Calculated properties

DFT-HSE06 run on SnPtS₄ in No. 164 finished: calculated smallest direct gap = 1.980 eV
DFT (LDA) run on Rb in Im-3m finished: bulk modulus = 7 GPa [measured: bulk modulus 2.5 GPa (bcc)]
MS2 run on Zn₄Te₃O in No. 215 finished: calculated band gap = 0.00 eV
DFT-PBEsol run on KRbInNaCl₆ in No. 216 (remark: doubtful) finished: hole mass (harmonic mean over directions) = 1.565 m_e
GFN1-xTB (tight binding) run on TiW2MoS8 in P3m1 finished: calculated band gap = 0.00 eV
DFT-r2SCAN run on AgSe in F-43m finished: volume = 25.7 Å³ per atom
AM05 run on TiSiC₂ in No. 186, on the lattice of HfSiC2 finished: calculated band gap = 1.17 eV
DFT (LDA) run on ordered NbW₀.₅Mo₀.₅Si₄ in No. 35 finished: calculated band gap = 0.00 eV
PBE+D3(BJ) run on ordered GaSe₀.₅S₀.₅ in No. 11 (remark: without LO-TO splitting) finished: top optical phonon = 334 cm⁻¹ [measured: GaSe0.5S0.5 (alloy, layered hexagonal, P63/mmc): highest zone-centre phonon 340 cm⁻¹ (Raman spectroscopy)]
PET-OMat-S (machine-learned potential) run on PbZnSeTe in No. 156 (remark: without LO-TO splitting) finished: top optical phonon = 175 cm⁻¹
DFT (LDA) run on BiSb in Fm-3m finished: bulk modulus = 62 GPa
PBEsol+D3(BJ) run on CdHgAsCl in No. 156 finished: density of states within about 0.2 eV of the Fermi level = 0.142 states/eV per atom
DFT-HSE06 run on ordered Hf₀.₂₅Zr₀.₇₅O₂ in No. 47 finished: calculated band gap = 4.99 eV
DFT-HSE06 run on HfZr₂SnO₈ in No. 21, on the lattice of HfZr2TiO8 finished: calculated band gap = 6.06 eV
DFT-PBEsol run on TiW in No. 65, -2% biaxial strain in the (001) plane finished: lattice constant a = 3.078 Å, lattice constant b = 4.428 Å, lattice constant c = 4.512 Å, density = 12.51 g/cm³, mean distance to the nearest neighbour = 2.697 Å, shortest distance from Ti to its first shell of neighbours = 2.697 Å
DFT-PBE run on PbSi2C2Sn in P3m1, on the lattice of GeSi2C2Sn finished: density of states within about 0.2 eV of the Fermi level = 0.258 states/eV per atom
rSCAN run on ZrSSe, 2D form finished: mean electron mass = 0.48 electron masses
DFT-r2SCAN run on HfTiO4 in P-4m2, at 12 GPa finished: change in volume = -5.422 %
PBE+U run on MnNi2Sn3O9 in C2/c finished: lattice constant a = 5.920 Å, lattice constant b = 9.337 Å, lattice constant c = 12.93 Å, β of the conventional cell = 93.60 °
LAK run on LiFeHf2O6 in Amm2 (remark: not the ground state; doubtful: it includes the strain energy of another functional's geometry) finished: energy of formation = -2.85 eV per atom
DFT-PBE run on AuCd-type MoPt finished: density of states within about 0.2 eV of the Fermi level = 0.706 states/eV per atom, mean Fermi velocity = 3.808 10⁵ m/s
PBE+U run on K2Ni2Ge2O7 in P-31m finished: largest spin moment on one atom = 1.800 μB
r2SCAN+SOC run on ordered Sn₀.₁₂₅Si₀.₈₇₅C in No. 156, +2.4% biaxial strain in the (0001) plane finished: hole mass (harmonic mean over directions) = 0.775 m_e
DFT-PBEsol run on BaSnZr₂O₆ in No. 25, +0.5% biaxial strain in the (001) plane finished: mean electron mass = 0.81 electron masses
DFT (LDA) run on Cs₂PbSnI₆ in No. 83, at 2 GPa finished: change in volume = -7.632 %
DFT-r2SCAN run on WTiSi₂ in No. 187 finished: energy of formation = -0.24 eV per atom
DFT (LDA) run on antiperovskite Sc3AlC in Pm-3m finished: volume = 17.3 Å³ per atom
rigid-ion Morse (force field) run on GeTi₃O₈ in No. 149 (remark: doubtful) finished: volume = 22.6 Å³ per atom
DFT-PBE run on Ag₂ZnSnO₄ in No. 164 finished: density of states within about 0.2 eV of the Fermi level = 0.603 states/eV per atom
DFT-r2SCAN run on ZrCl₃ (zirconium trichloride) in No. 193 (remark: doubtful: the k-points may have missed a band edge, or a crossing of bands) finished: density of states within about 0.2 eV of the Fermi level = 0.063 states/eV per atom
PET-MAD-S 1.6 (machine-learned potential) run on Au₂In in No. 38, -1.5% biaxial strain in the (001) plane finished: volume = 19.7 Å³ per atom
r2SCAN+rVV10 run on CoNiSi₄ in No. 166 (remark: doubtful: it includes the strain energy of another functional's geometry) finished: energy of formation = -0.44 eV per atom